| Formula | Space group | Case | experiment | Method | Remark | Result |
|---|---|---|---|---|---|---|
| N3NbTaV | P3m1 | neutral nitrogen vacancy (next to 3 Nb and 3 Ta), 24 atoms per supercell, pure elements as reference | - | PET-OMat-S (machine-learned potential) | - | formation energy 3.78 eV |
| ZrTiGe2Si2 | C2 | - | - | DFT-PBEsol | - | density of states within about 0.4 eV of the Fermi level 0.357 states/eV per atom |
| Cd4SSe3 | P-43m | gallium-on-cadmium substitution, site fraction 1/16 | - | DFT (r2SCAN) | - | lattice constant a 6.069 Å; mean distance from the doped site to its 4 nearest neighbours 2.442 Å; change in volume per atom -0.247 % |
| Hf3Ti | Imm2 | - | - | DFT-PBEsol | - | density of states within about 0.4 eV of the Fermi level 1.064 states/eV per atom |
| AlAs5Ga4(11-20) surface | Cm | thickness t = 4.0 Å | - | DFT (LDA) | - | ionization energy 5.41 eV |
| La3O6Y | P3m1 | fluorine-on-oxygen substitution (site 2 of 6), 16.7% F doping | - | DFT-PBE | doubtful | net spin moment of the cell 0.225 μB; largest spin moment on one atom 0.039 μB |
| La2Ir2I | P63/mmc | neutral La-on-Ir antisite, 30-atom cell | - | DFT-PBE | - | mean outward shift of the defect site's first shell of neighbours -0.167 Å; largest shift of a host atom 0.632 Å |
| delta-NTi(001) surface | - | thickness t = 12.8 Å | NTi (Fm-3m): work function = 3.75 eV | AM05 | - | work function 2.82 eV |
| BiSbTe3 | R3m | - | - | PBE+D3 | - | formation energy -0.18 eV per atom |
| WCr2P3 | P-6m2 | Fe substituting for Cr, 1 in 8 | - | rVV10 | doubtful | net spin moment of the cell 2.061 μB |
| FePbRu2(110) surface | Fm-3m | thickness t = 4.4 Å | - | DFT (r2SCAN) | doubtful | surface energy 1.32 J/m² |
| BP | P6_3/mmc | - | BP (F-43m): volume = 11.68 Å³/atom (diffraction) | rev-vdW-DF2 | - | volume 15.8 Å³ per atom |
| HfO2 | P42/nmc | - | HfO2 (P21/c): volume = 11.53 Å³/atom (diffraction) | DFT-PBEsol | - | volume 10.8 Å³ per atom |
| Cs3TaO8 | I-42m | - | - | DFT (r2SCAN) | - | formation energy -1.58 eV per atom |
| Al5CuMoW | P4/mmm | neutral copper vacancy, 32 atoms per supercell, pure elements as reference | - | DFT-PBE | - | formation energy 1.35 eV |
| Pb2STe(010) surface | C2/m | thickness t = 4.4 Å | - | HSE06@PBE | - | ionization energy 5.14 eV |
| N2VW(100) surface | Imm2 | thickness t = 4.2 Å | - | DFT-PBE | - | surface energy 2.76 J/m² |
| CNb2Te(100) surface | Imm2 | thickness t = 8.0 Å | - | DFT-PBEsol | doubtful: it includes the strain energy of another functional's geometry | surface energy 1.13 J/m² |
| Cd3ZnS2Se2 | Cm | - | - | GLLB-SC | - | calculated smallest direct gap 2.042 eV |
| rutile MgF2 | P42/mnm | Sb substituting for Mg, 1 in 8 | - | DFT-PBEsol | - | net spin moment of the cell 1 μB; largest spin moment on one atom 0.354 μB |
| Pt3Hg | Pm-3m | (111) surface, 11.6 Å film | - | DFT-PBEsol | - | surface energy 1.27 J/m² |
| CN5Ti6 | P2/m | chromium-on-titanium substitution (site 2 of 4), site fraction 1/12 | - | HSEsol | - | net spin moment of the cell 2.416 μB; largest spin moment on one atom 2.337 μB |
| GeMg4Si | P4/mmm | - | - | DFT (r2SCAN) | - | volume 21.3 Å³ per atom |
| Mo4S3Te5 | Pm | - | - | GLLB-SC | - | hole mass (harmonic mean over directions) 1.734 m_e |
| Ge2MgO6Zn | Cm | - | - | DFT-PBEsol | doubtful | hole mass (harmonic mean over directions) 4.059 m_e |
| NbWS2Se2 | Pm | - | - | PBE+D3(BJ) | - | density of states within about 0.2 eV of the Fermi level 0.404 states/eV per atom |
| α-cristobalite O2Si(100) surface | - | thickness t = 7.6 Å | O2Si (phase not stated): mean surface energy = 0.2577 J/m² (powder, filler surface in air, sum of dispersion and polar components, gravimetric wetting measurement) | CHGNet 0.3.0+D3(BJ) (machine-learned potential) | - | surface energy 0.70 J/m² |
| Cd4S3Te(11-20) surface | R-3m | thickness t = 3.9 Å | - | DFT (r2SCAN) | - | surface energy 0.40 J/m² |
| CHf2N2Zr(10-10) surface | P-3m1 | thickness t = 5.6 Å | - | DFT-PBEsol | - | density of states within about 0.2 eV of the Fermi level 0.483 states/eV per atom |
| wurtzite CdS(11-20) surface | P6_3mc | thickness t = 6.3 Å | bulk CdS (P63mc): band gap = 2.4 eV (bulk) | PBE0@PBE | - | calculated smallest direct gap 3.605 eV |
| Hf2S | P6_3/mmc | neutral sulfur vacancy, 24-site supercell | - | DFT-PBEsol | - | density of states within about 0.4 eV of the Fermi level 0.482 states/eV per atom |
| BiSbSe2Te | R3m | - | - | rVV10 | - | hole mass (harmonic mean over directions) 0.153 m_e; shear modulus (Hill average) 21.55 GPa; Young's modulus (Hill average) 54.40 GPa; elastic constant C11 76.49 GPa; elastic constant C12 24.68 GPa |